rock-salt HfN (Fm-3m), +2.4% (001) biaxial strain, out-of-plane dimension fixed by WC → density of electronic states g(E) within roughly 0.2 eV on either side of the Fermi level 0.312 states/eV per atom, mean carrier speed at the Fermi energy 10.57 10⁵ m/s
fcc Co, 20 GPa by r²SCAN → density of electronic states g(E) within roughly 0.2 eV on either side of the Fermi level 0.712 states/eV per atom, mean carrier speed at the Fermi energy 5.135 10⁵ m/s, spin polarization near the Fermi level -66.86 %, largest local spin magnetic moment μ_spin 1.819 μ_B [measured: Co (cubic close-packed (fcc), nanocrystalline, Fm-3m): ordered moment = 1.8 μB (film, 21.6 nm, for Co, 300 K, SQUID magnetometry)]
CoNi2Pd2 (R3m) by AM05 → density of electronic states g(E) within roughly 0.2 eV on either side of the Fermi level 1.361 states/eV per atom, spin polarization near the Fermi level -72.12 %, largest local spin magnetic moment μ_spin 1.823 μ_B
HfTiSi2 (Cmmm) by r²SCAN → density of electronic states g(E) within roughly 0.2 eV on either side of the Fermi level 0.448 states/eV per atom
MnSn (P2_13) by GGA-PBEsol → density of electronic states g(E) within roughly 0.2 eV on either side of the Fermi level 0.568 states/eV per atom, spin polarization near the Fermi level -29.60 %, largest local spin magnetic moment μ_spin 2.397 μ_B
Rb (Im-3m) by PBE+D4 → density of electronic states g(E) within roughly 0.2 eV on either side of the Fermi level 0.888 states/eV per atom, mean carrier speed at the Fermi energy 7.352 10⁵ m/s, Hill-averaged shear modulus G_H 1.01 GPa, isotropic Young's modulus in the Voigt–Reuss–Hill (VRH) scheme 2.74 GPa, C11 3.55 GPa, C12 2.93 GPa [measured: shear modulus = 0.91 GPa (bcc, 298 K, annealed), Young's modulus = 2.35 GPa (bcc, 298 K), C11 = 2.96 GPa (bcc), C12 = 2.5 GPa (bcc, 298 K)]
HfAuGa (P-6m2), ε_biax = +4.5% in the (0001) plane by vdW-DF-C09 (remark: doubtful) → density of electronic states g(E) within roughly 0.2 eV on either side of the Fermi level 0.492 states/eV per atom, E_strain 62.79 meV per atom, mean in-plane stress (negative in compression) 11.39 GPa
SnGe (P3m1) by GGA-PBEsol → density of electronic states g(E) within roughly 0.2 eV on either side of the Fermi level 0.528 states/eV per atom, mean carrier speed at the Fermi energy 9.917 10⁵ m/s
B1 ZrC by GGA-PBEsol → density of electronic states g(E) within roughly 0.2 eV on either side of the Fermi level 0.154 states/eV per atom, mean carrier speed at the Fermi energy 5.583 10⁵ m/s, Hill-averaged shear modulus G_H 171.0 GPa, isotropic Young's modulus in the Voigt–Reuss–Hill (VRH) scheme 413.4 GPa, C11 499.2 GPa, C12 105.2 GPa [measured: shear modulus = 170 GPa (single crystal), Young's modulus = 388 GPa (polycrystal, 298 K), C11 = 472 GPa (cubic, single crystal, 298 K), C12 = 99 GPa (rock salt, single crystal)]
Ru (Fm-3m) by GGA-PBEsol → density of electronic states g(E) within roughly 0.2 eV on either side of the Fermi level 1.057 states/eV per atom, mean carrier speed at the Fermi energy 6.914 10⁵ m/s, Hill-averaged shear modulus G_H 203.4 GPa, isotropic Young's modulus in the Voigt–Reuss–Hill (VRH) scheme 507.7 GPa, C11 517.3 GPa, C12 245.6 GPa [measured: Ru (P63/mmc): shear modulus = 172.6 GPa, Young's modulus = 414 GPa (annealed)]
Cu6P3As (R-3m) by PBE+D3(BJ) → density of electronic states g(E) within roughly 0.2 eV on either side of the Fermi level 0.597 states/eV per atom
EuMnO2 (R-3m), ε_biax = -1% in the (0001) plane by GGA-PBE (remark: not the ground state; doubtful) → density of electronic states g(E) within roughly 0.2 eV on either side of the Fermi level 0.846 states/eV per atom, spin polarization near the Fermi level 64.41 %
Ru4GeSi (P-6m2) by GGA-PBE → density of electronic states g(E) within roughly 0.2 eV on either side of the Fermi level 1.297 states/eV per atom, spin polarization near the Fermi level -33.33 %, largest local spin magnetic moment μ_spin 0.680 μ_B
NbPtS4 (P2/m), 1 GPa by DFT-LDA → density of electronic states g(E) within roughly 0.2 eV on either side of the Fermi level 0.621 states/eV per atom
V2O5 (I4/mmm), with the lattice vectors of Ta2O5 by GGA-PBEsol → density of electronic states g(E) within roughly 0.2 eV on either side of the Fermi level 0.405 states/eV per atom
Fe2Co3Pt3 (P-4m2), uniaxial [001] strain of -1.2% by GGA-PBEsol → density of electronic states g(E) within roughly 0.2 eV on either side of the Fermi level 0.817 states/eV per atom, spin polarization near the Fermi level -51.14 %, largest local spin magnetic moment μ_spin 3.010 μ_B